{"formula": "La2Ca3Te6", "sg": "R-3m", "xc": "r²SCAN+rVV10", "cell volume per atom [Å³ per atom]": 35.5}
{"formula": "MnCsF4", "sg": "P-62m", "xc": "r²SCAN+U+rVV10", "cell volume per atom [Å³ per atom]": 16.9, "expt.": "MnCsF4 (P4/nmm): volume = 16.66 Å³/atom (diffraction)"}
{"formula": "Li2Mn2O5", "sg": "C2/m", "xc": "r²SCAN+U", "cell volume per atom [Å³ per atom]": 9.1}
{"formula": "Be3ZnSe4", "sg": "I-42m", "xc": "r²SCANh", "cell volume per atom [Å³ per atom]": 18.4}
{"formula": "CoWSi", "sg": "Pnma", "xc": "r²SCAN+rVV10", "cell volume per atom [Å³ per atom]": 12.3}
{"formula": "Th3P4-type Th3Sb4", "xc": "r²SCAN+rVV10", "cell volume per atom [Å³ per atom]": 29.9, "expt.": "volume = 29.51 Å³/atom (diffraction)"}
{"formula": "NbCrSi", "sg": "P-62m", "case": "no spin", "xc": "DFT-r2SCAN", "cell volume per atom [Å³ per atom]": 13.9}
{"formula": "Al6Ga2Fe4Gd", "sg": "Immm", "xc": "DFT-r2SCAN", "cell volume per atom [Å³ per atom]": 14.7}
{"formula": "Co2CuO3", "sg": "R-3m", "xc": "r²SCAN+U", "cell volume per atom [Å³ per atom]": 10.6}
{"formula": "Ag3Cu2Os2Y12", "sg": "Immm", "xc": "DFT-r2SCAN", "cell volume per atom [Å³ per atom]": 25.9}
{"formula": "Ca4OF6", "sg": "P42/nmc", "xc": "DFT-r2SCAN", "cell volume per atom [Å³ per atom]": 14.4}
{"formula": "RuBeS2", "sg": "P3m1", "xc": "r²SCANh", "cell volume per atom [Å³ per atom]": 14.7}